Simulation summary

Crystal & Symmetry & Case & observed & Method & Remark & Result \\
\hline
Ag$_3$Pt$_4$Cr & I4/mmm, #139 & - & - & BEEF-vdW & - & computed E$_g$ 0.00 eV \\
C$_5$H$_7$N$_3$O$_3$ & P2$_1$/c, #14 & at 2 GPa & - & rVV10 & - & computed E$_g$^dir 1.933 eV \\
CoPt3 & Cmmm & - & - & PBEsol+DMFT & - & computed E$_g$ 0.00 eV \\
NiAgAs & F-43m & - & - & RPA@r2SCAN & doubtful: it includes the strain energy of another functional's geometry & formation energy per atom 0.10 eV per atom \\
Ta$_6$ZrC$_7$ & C2/m, #12 & - & - & PET-MAD-S 1.6 (machine-learned potential) & - & formation energy per atom -0.79 eV per atom \\
Ru$_5$Co$_4$ & I4/mmm, #139 & uniaxially strained by +2% along [110] & - & r²SCAN & - & unit-cell edge length a 7.767 angstrom; c-axis lattice parameter 3.640 angstrom; crystallographic density D$_x$ 11.21 g/cm3; average nearest-neighbor distance 2.546 angstrom; minimum first-shell distance around Co 2.543 angstrom; longest Co bond length in the first coordination shell 2.609 angstrom \\
MgAl10O16 & R3m & -1.6% uniaxial strain along [1-100] & - & r²SCAN & - & E$_{strain}$ 2.630 meV per atom; uniaxial tensile stress (negative in compression) -5.449 GPa \\
Cu$_4$Ti$_3$ & I4/mmm, #139 & biaxially strained by +2.4% in the (001) plane & unstrained Cu4Ti3 (I4/mmm): ordered moment 0.17 μB (single crystal, for Ti, 5 K, single-crystal neutron diffraction) & r²SCAN & - & density of states within about 0.2 eV of the Fermi energy 0.387 states/eV per atom; spin polarization near the Fermi level -10.42 %; maximum atom-resolved spin moment 0.383 Bohr magnetons; E$_{strain}$ 10.53 meV per atom; average in-plane stress (tensile positive) 5.230 GPa \\
sodium pyrosilicate (Na$_6$Si$_2$O$_7$) & P2/c, #13 & biaxially strained by +2% in the (001) plane & - & GGA-PBEsol & - & conduction-band effective mass 0.46 m0 \\
CoNb & Pnma, #62 & - & - & MACE-MPA-0 (machine-learned potential) & - & cell volume per atom 14.4 Å³ per atom \\
CoMo$_5$Ti$_2$ & Pmmm, #47 & +3% strain along the [100] axis, no transverse cell relaxation & - & EAM (force field) & - & E$_{strain}$ 13.43 meV per atom; uniaxial tensile stress (negative in compression) 8.919 GPa \\
Pb$_4$ZnSSe$_4$ & I4/m, #87 & - & - & GGA-PBEsol & - & formation energy per atom -0.48 eV per atom \\
SnAgAu$_4$ & C2/m, #12 & - & - & MS1 & - & computed E$_g$ 0.00 eV \\
Fe$_4$Pt$_3$Co & C2/m, #12 & - & - & SevenNet-l3i5 (machine-learned potential) & - & cell volume per atom 13.4 Å³ per atom \\
Ti$_5$C$_4$N & Immm, #71 & - & - & LDA & doubtful: it includes the strain energy of another functional's geometry & formation energy per atom -1.29 eV per atom \\
InMgH$_5$ & Immm, #71 & - & - & HSE & - & crystallographic density D$_x$ 2.814 g/cm3; average nearest-neighbor distance 1.817 angstrom; unit-cell edge length a 3.497 angstrom; unit-cell edge length b 6.386 angstrom; c-axis lattice parameter 7.619 angstrom; mean first-shell distance at the H site 1.966 angstrom \\
Ga$_4$N$_3$P & R3m, #160 & at 4 GPa & - & r²SCAN & - & density of states within about 0.2 eV of the Fermi energy 0.048 states/eV per atom \\
CdPb$_3$Se$_4$ & R$\bar{3}$m, #166 & - & - & GGA-PBEsol & - & unit-cell edge length a 4.235 angstrom; c-axis lattice parameter 41.33 angstrom; crystallographic density D$_x$ 8.147 g/cm3; average nearest-neighbor distance 2.966 angstrom \\
C$_4$H$_5$I$_3$O$_3$ & P$\bar{1}$, #2 & at 6 GPa & - & r2SCAN+D3(BJ)-ATM+SOC & - & conduction-band effective mass 0.79 m0 \\
ordered Zr$_{0.25}$Ti$_{1.75}$N & Amm2, #38 & uniaxially strained by +1.6% along [100] & - & GFN1-xTB (tight binding) & - & cell volume per atom 12.5 Å³ per atom \\
TaSeS & R3m, #160 & R3m ordering, 40% unlike pairs & - & r2SCAN+D3(BJ) & - & cell volume per atom 20.7 Å³ per atom \\
Ni$_4$MnFe$_2$ & Imm2, #44 & - & - & PET-OMat-S (machine-learned potential) & - & incompressibility 140 GPa \\
MgHg2S3 & Cc & - & - & GGA-PBEsol & - & transverse elastic wave velocity in the polycrystal 1.664 km/s; Θ$_D$ (elastic) 192.5 K \\
GaCu$_6$ & R$\bar{3}$m, #166 & - & - & BEEF-vdW & - & cell volume per atom 12.7 Å³ per atom \\
CeIrAl4Ga2 & P4/mmm & - & - & r²SCAN & doubtful: a missing or small moment may come from starting with too little spin, or none & density of states within about 0.2 eV of the Fermi energy 0.708 states/eV per atom \\
Al$_2$Co$_4$MoTa & P4/mmm, #123 & biaxially strained by -1.5% in the (001) plane & - & MGGAC & - & density of states within about 0.2 eV of the Fermi energy 0.269 states/eV per atom; spin polarization near the Fermi level 94.06 %; maximum atom-resolved spin moment 1.300 Bohr magnetons \\
Au2Sn3 & P63/mmc & - & - & PET-OMat-S (machine-learned potential) & - & elastic stiffness constant C$_{44}$ 9.83 GPa; Hill-averaged Poisson ratio 0.434; aggregate compressional wave velocity V$_P$ 2.761 km/s; transverse elastic wave velocity in the polycrystal 0.941 km/s; Θ$_D$ (elastic) 108.8 K \\
In$_2$S$_2$Se & R$\bar{3}$m, #166 & in the Sb$_2$S$_2$Se lattice & - & rev-vdW-DF2 & - & VRH shear modulus G 15.83 GPa; Hill-averaged Young's modulus 37.51 GPa; elastic stiffness constant C$_{11}$ 89.40 GPa; elastic stiffness constant C$_{12}$ 27.33 GPa; elastic stiffness constant C$_{13}$ 5.13 GPa \\
half-Heusler SnPtMg & - & - & - & SCAN+rVV10 & - & cell volume per atom 20.1 Å³ per atom \\
ordered PbMgS$_{0.5}$Se$_{1.5}$ & P3m1, #156 & - & - & GGA-PBEsol & - & conduction-band effective mass 0.42 m0 \\
TaV2Ni6Hg3 & Cmmm & - & - & r²SCAN & - & cell volume per atom 14.0 Å³ per atom \\
PtNa$_2$S$_2$ & Immm, #71 & - & - & PET-OMAD-S+D3(BJ) (machine-learned potential) & - & incompressibility 50 GPa \\